Crystal	Space group	Theory	Remark	Result	lab value
LiAgFeF6	#7	r2SCAN meta-GGA	-	formation enthalpy -2.29 eV per atom	-
Tl2GeS3	#2	r2SCAN+rVV10	-	mass density 6.06 g/cm³; energy relative to competing phases -7 meV/atom; E_coh per atom 3.50 eV per atom	density = 5.66 g/cm³ (triclinic, directly measured density)
IrInSn	Fddd	r2SCAN meta-GGA	-	G-modulus 56 GPa; Young's modulus (Y) 147 GPa	-
NbSb2	#12	DFT (PBE)	-	mass density 8.07 g/cm³; energy relative to competing phases -85 meV/atom; E_coh per atom 4.39 eV per atom; DOS at the Fermi level 0.15 per eV per atom	density = 8.22 g/cm³ (monoclinic)
Mg2FeO4	#15	r2SCAN+U	-	E(lowest non-altermagnetic order) − E(lowest altermagnetic order) -54.2 meV per magnetic atom; average AM spin splitting 0.000 eV; largest altermagnetic band splitting 0.00 eV; current spin polarization P (maximized over direction) 0.0 %	-
SrCaGa4	P-6m2	r2SCAN meta-GGA	-	mass density 4.94 g/cm³; energy relative to competing phases 31 meV/atom; E_coh per atom 3.11 eV per atom; DOS at the Fermi level 0.22 per eV per atom	-
AlHTe	#82	HSE06 hybrid DFT	-	computed Eg 3.62 eV	-
SrSO4	#63	r2SCAN meta-GGA	-	magnetic moment 0.00 Bohr magnetons per atom	-
beta-NaFeO2-type MgSiN2	-	an optimally tuned hybrid	-	computed Eg 6.39 eV	band gap = 5.6 eV (wurtzite-type superstructure, orthorhombic, powder, X-ray absorption and emission spectroscopy)
Ta4ReNi4Os	#99	DFT (PBE)	-	mass density 15.32 g/cm³; energy relative to competing phases 10 meV/atom; E_coh per atom 7.13 eV per atom; DOS at the Fermi level 0.46 per eV per atom	-
BaLuCuSe3	#63	r2SCAN meta-GGA	-	formation enthalpy -1.80 eV per atom	-
TaCBr	#156	r2SCAN+rVV10	-	V/N 18.8 A^3/atom	-
MnTaF6	#2	HSE06 hybrid DFT	-	band gap narrowing due to parallel spin alignment (HSE06) 0.00 eV; HSE06 energy gap of the FM spin configuration 2.11 eV	-
Cs2TiBr6	#225	DFT (PBE)	-	formation enthalpy -1.54 eV per atom	formation enthalpy = -1553 kJ/mol
CsSrLuCl6	#163	DFT (PBE)	-	computed Eg 5.55 eV	-
AgScSe2	#164	HSEsol	-	V/N 21.1 A^3/atom	-
Sr2Si	P4/nmm	DFT (PBE)	-	V/N 35.0 A^3/atom	Sr2Si (Pnma): volume = 33.35 Å³/atom (diffraction)
Li4CuAlSe4	P-42m	r2SCANh	-	computed direct gap Eg^dir 2.82 eV; mass density 3.69 g/cm³	-
Mo3B2	#127	r2SCAN meta-GGA	-	bulk modulus K 315 GPa	-
CuMn2F6	#60	r2SCAN+U	-	mass density 4.34 g/cm³; energy relative to competing phases 21 meV/atom	-
Hf7Ti5Sb4As2	P-4m2	r2SCAN meta-GGA	-	mass density 10.10 g/cm³; energy relative to competing phases 33 meV/atom; E_coh per atom 5.34 eV per atom; DOS at the Fermi level 0.57 per eV per atom	-
NaLaMn2Si2	#99	r2SCAN meta-GGA	-	mass density 4.33 g/cm³; energy relative to competing phases 137 meV/atom; E_coh per atom 3.86 eV per atom; DOS at the Fermi level 0.12 per eV per atom	-
CsKAs2O6	#5	r2SCAN meta-GGA	-	magnetic moment 0.00 Bohr magnetons per atom	-
BiMnO2F2	#15	r2SCAN+rVV10	the magnetic order is undecided	largest atom-resolved magnetic moment 3.24 μB; magnetization 0.00 T; ferromagnetic stabilization energy relative to the lowest competing magnetic order 0.0 meV per magnetic atom	-
Cs4Ni3PdO8	#38	r2SCAN meta-GGA	-	mass density 4.36 g/cm³; energy relative to competing phases 19 meV/atom; E_coh per atom 3.95 eV per atom	-
Nb3Re2RuGe3	#46	r2SCAN meta-GGA	-	formation enthalpy -0.36 eV per atom	-
ScPt2Ge	Pnma	r2SCAN meta-GGA	-	magnetic moment 0.00 Bohr magnetons per atom	-
NdNi4B	#191	DFT (PBE)	-	G-modulus 72 GPa; Young's modulus (Y) 186 GPa	-
Ra3BiMnF5	#129	r2SCAN+U	-	V/N 24.1 A^3/atom	-
Li2MgSn	#225	r2SCAN meta-GGA	-	V/N 18.4 A^3/atom	-
V8O9	#2	r2SCAN+U	-	V/N 10.2 A^3/atom	-
YC4	#55	DFT (PBE)	-	mass density 4.44 g/cm³; E_coh per atom 7.00 eV per atom; DOS at the Fermi level 0.21 per eV per atom	-